First-principles data

HfSn2 (Cmcm) was studied in DFT (r2SCAN), where its mean atomic volume equals 23 Å3/atom. In experiments on Ni3Mo (Pmmn), the volume is 11.90 Å³/atom (diffraction). Ni3Mo (Pmmm) was studied in PET-OMat-S (machine-learned potential), where its mean atomic volume equals 12 Å3/atom. Within DFT (r2SCAN), Sc2SbSe (R-3m) is found to have a mean atomic volume of 23 Å3/atom. Within DFT (LDA), SnPb3S4 (R-3m) (at 8 GPa) is found to have a mean atomic volume of 22 Å3/atom. ordered PtSe0.5S0.5 (Fmmm) was studied in rev-vdW-DF2, where its mean atomic volume equals 20 Å3/atom. Within MACE-MPA-0 (machine-learned potential), MgCaTe2 (R-3m) (-3.6% biaxial strain in the (0001) plane) is found to have a mean atomic volume of 28 Å3/atom. When ScTe (P63/mmc) is measured, the volume is 24.71 Å³/atom (293 K, diffraction). Within DFT-PBEsol, ScTe (P-6m2) is found to have a mean atomic volume of 24 Å3/atom. Within DFT-PBEsol, RuV5 (Cmmm) is found to have a mean atomic volume of 13 Å3/atom. GaRhTiMg (F-43m) was studied in TM, where its mean atomic volume equals 15 Å3/atom. Within MACE-MPA-0 (machine-learned potential), ZnHg2CdS4 (Cm) is found to have a mean atomic volume of 25 Å3/atom. Experiment gives unstrained AlPO4 (P3221) a volume of 12.88 Å³/atom (298 K, diffraction). AlPO4 (P21) (+1.2% biaxial strain in the (001) plane) was studied in HISS, where its mean atomic volume equals 16 Å3/atom. Rh7Ga (Fm-3m) (+2.4% uniaxial strain along [001]) was studied in DFT-PBEsol, where its mean atomic volume equals 14 Å3/atom.